Computed values

Crystal; Space group; System; Theory; Atomic volume [Å³/atom]; experimental value
SrPd2P4; No. 139; -; r2SCAN-L; 20; -
ordered Ga0.25Al0.75As0.5P0.25Sb0.25; No. 6; -; DFT-r2SCAN; 24; -
Lu3GeSe2; No. 71; -; DFT-PBEsol; 22; -
α-TiPt; -; ε_biax = -2% in the (001) plane; r2SCAN+SOC; 15; unstrained TiPt (Pm-3m): volume 16.26 Å³/atom (diffraction)
MgRh2In; No. 225; -; DFT-PBEsol; 15; -
lead telluride; No. 194; ε_biax = +1.2% in the (11-20) plane; revTPSS; 35; unstrained PbTe (Fm-3m): volume 33.61 Å³/atom (298 K, diffraction)
zinc molybdate; No. 88; -; DFT-PBEsol; 11; ZnMoO4 (P-1): volume 14.27 Å³/atom (diffraction)
Sn3SeS5; No. 156; ε_biax = -0.75% in the (0001) plane; rVV10; 24; -
wurtzite GaN; P63mc; -2% biaxial strain in the (10-10) plane; GFN1-xTB (tight binding); 13; unstrained GaN (P63mc): volume 11.52 Å³/atom (diffraction)
rock-salt InAs; Fm-3m; -3% uniaxial strain along [110]; optB88-vdW; 24; unstrained InAs (F-43m): volume 27.79 Å³/atom (diffraction)
ordered ScAl0.25Ga0.75; No. 8; -; DFT-HSE06; 20; -
AgAlSnTe4; No. 82; -; PET-OMat-S+D3(BJ) (machine-learned potential); 32; -
Ga5N4P; No. 44; -; DFT-r2SCAN; 13; -
EuSrSb2As2; Pm; -; MACE-MPA-0 (machine-learned potential); 28; -
HgSiAsH; No. 156; -; DFT (LDA); 21; -
La4AsTe3; No. 65; -; DFT (LDA); 31; -
Mg3HgZn2Te6; No. 156; -; DFT-r2SCAN; 32; -
Au2CuSiTe4; No. 82; -; DFT-PBEsol; 28; -
Cr3C; No. 71; -; MS1; 10; -
ordered PbSe0.5Te0.5; No. 166; -; PET-OMat-S (machine-learned potential); 33; -
Ni4AuAl3; No. 123; -; PET-OMat-S (machine-learned potential); 13; -
Nb3W2Mo; No. 38; -; DFT-r2SCAN; 17; -
Zr2PtNiGe2; No. 160; -; CAM-B3LYP; 18; -
BaMg2Zn2; C2/m; -; DFT-HSE06; 28; -
ordered In0.8Ga0.2P0.2Sb0.8; No. 160; -; rMS-RPBEl; 33; -
molybdenum ditelluride; No. 187; -; DFT (LDA); 27; MoTe2 (P63/mmc): volume 24.96 Å³/atom (diffraction)
CdZnGeS4; I-4; -; DFT (LDA); 21; -
Tl2PbI4; No. 12; -; DFT-PBEsol; 41; -
Pt4Pd3Si; No. 139; -; r2SCAN+D3(BJ)-ATM+SOC; 15; -
AgV2Ga4; No. 139; -; DFT-HSE06; 16; -
Nb8Te3Se; I4mm; -; r2SCAN+D3(BJ)-ATM; 21; -
Pt2Cu3; No. 166; ε_biax = -1.2% in the (0001) plane; DFT-r2SCAN; 13; -